Simulation summary

Task: estimate the B3LYP result for wolframite InNbO4.
Answer: computed lowest direct bandgap 5.17 eV

Task: estimate the LDA result for orthorhombic Cs2Ba3(P2O7)2 (space group P2_12_12_1, No. 19).
Answer: E_form -2.94 eV atom⁻¹

Task: estimate the BEEF-vdW, Reuss's bound, as under hydrostatic pressure result for O'3-NaNiO2.
Answer: bulk modulus 100 GPa
In experiments on it, the bulk modulus is 119.6 GPa (monoclinic Jahn-Teller distorted layered, 290 K, high-pressure neutron powder diffraction).

Task: estimate the CAM-B3LYP result for orthorhombic CsGdCdSe3 (space group Cmcm, No. 63) (cell and ions relaxed in r2SCAN+rVV10).
Answer: computed energy gap 5.70 eV
In experiments on it, the band gap is 2.54 eV (single crystal, (001) face).

Q: What does LAK give for B20 PtAl (space group P213)?
A: The length of lattice vector a is 4.905 angstrom.
When it is measured, a = 4.864 Å (FeSi type (B20)).

Task: estimate the HSEsol result for tetragonal BaLa2ZnO5 (space group I4/mcm, No. 140).
Answer: computed energy gap 4.54 eV
Experiment gives it an optical gap of 4.7 eV (roughly, from a Tauc plot for an indirect gap, at an unstated temperature, by diffuse reflectance, on a powder).

Q: What does r²SCAN+D4 give for X2-Y2SiO5 (space group C2/c)?
A: The E_form is -3.70 eV atom⁻¹.
When it is measured, the formation enthalpy is -3.716 eV/atom (high-temperature drop solution calorimetry).

Task: estimate the LDA result for orthorhombic BaMnF4 (space group Cmc2_1, No. 36).
Answer: computed lowest direct bandgap 2.25 eV

Q: What does r²SCAN+D4 give for hexagonal La3CuGeSe7 (space group P6_3, No. 173)?
A: The V/N is 25.6 Å^3/atom.
As measured, it has a volume of 25.46 Å³/atom (diffraction).

Q: What does r²SCAN-L give for MnP-type IrSi (space group Pnma)?
A: The magnetic moment is 0.00 μB per atom.

Q: What does HSEsol give for CuNb3O8 (space group P21/c)?
A: The computed lowest direct bandgap is 2.05 eV.
In the lab, CuNb3O8 (P21/c) shows a smallest direct gap of 1.45 eV (powder, optical absorption edge).

Task: estimate the PBE+D3 result for wolframite-type MgWO4 (remark: the highest polar mode's).
Answer: frequency of the q = 0 transverse optical mode 849 cm⁻¹